Computed values

1. aluminum germanide Al8Ge (space group No. 139): OFR2 (remark: doubtful: it includes the strain energy of another functional's geometry) formation energy per atom 0.06 eV/atom
2. hexagonal CdS, +2% uniaxial strain along [11-20]: vdW-DF-C09 mean atomic volume 25.3 Å3/atom; vs experiment: unstrained CdS (P63mc): volume = 25.12 Å³/atom (diffraction)
3. Nb3SeS8 (space group No. 12): rVV10 formation energy per atom -0.77 eV/atom
4. HfTaNbC3 (space group Imm2): SevenNet-0 (machine-learned potential) softest optical mode frequency at q = 0 (negative if unstable) 81.54 cm-1
5. HfNb2Mo3 intermetallic (space group No. 65): PBEsol mean density of states in a window of roughly ±0.2 eV centred on EF 0.980 states/eV per atom, G_Hill 56.56 GPa, Hill-averaged Young's modulus 155.7 GPa, Poisson's ratio from the Hill-averaged bulk and shear moduli 0.376, polycrystalline longitudinal sound velocity 5.135 km s⁻¹, transverse sound velocity vt of the polycrystalline aggregate 2.288 km s⁻¹
6. ZrNbCN (space group Pmma): r2SCAN mean density of states in a window of roughly ±0.2 eV centred on EF 0.214 states/eV per atom
7. lithium aluminum iridium oxide Li2AlIrO4 (space group No. 10): LDA (remark: without LO-TO splitting) highest optical phonon frequency at Γ 625 cm-1
8. Rb4H2O2BrCl (space group No. 6): HSEsol computed bandgap 5.04 eV
9. gadolinium rubidium thallium sulfide Gd3Rb2TlS6 (space group No. 12): HSE06 Poisson's ratio from the Hill-averaged bulk and shear moduli 0.246, polycrystalline longitudinal sound velocity 3.934 km s⁻¹, transverse sound velocity vt of the polycrystalline aggregate 2.282 km s⁻¹, elastic Debye temperature θD 249.1 K
10. Ba2SbZnN (space group No. 123): HSE06 second-order elastic constant C44 25.65 GPa, Poisson's ratio from the Hill-averaged bulk and shear moduli 0.234, polycrystalline longitudinal sound velocity 3.808 km s⁻¹, transverse sound velocity vt of the polycrystalline aggregate 2.243 km s⁻¹, elastic Debye temperature θD 242.8 K
11. La2PtGa intermetallic (space group No. 123): PET-OMat-S (machine-learned potential) compression modulus 62 GPa
12. Bi3SbTe6 (space group No. 6): HSE06+D3(BJ) (remark: doubtful: it includes the strain energy of another functional's geometry) enthalpy of mixing ΔH_mix from the R-3m end members Sb2Te3 and Bi2Te3 1.335 meV/atom
13. SrAl2O4 (space group Pnma), on the lattice of CaAl2O4: HSE06 computed bandgap 6.33 eV; vs experiment: unstrained SrAl2O4 (P21): optical gap = 6.5 eV (onset of fundamental absorption in VUV spectra)
14. La6Sb3Se2S (space group C2/m), -1.5% uniaxial strain along [010]: HSE06 computed bandgap 0.00 eV
15. AgAuCu2Sn8 (space group I4/mmm): SevenNet-l3i5 (machine-learned potential) formation energy per atom -0.02 eV/atom
16. Ti3P (space group Pm-3n): TM formation energy per atom -0.62 eV/atom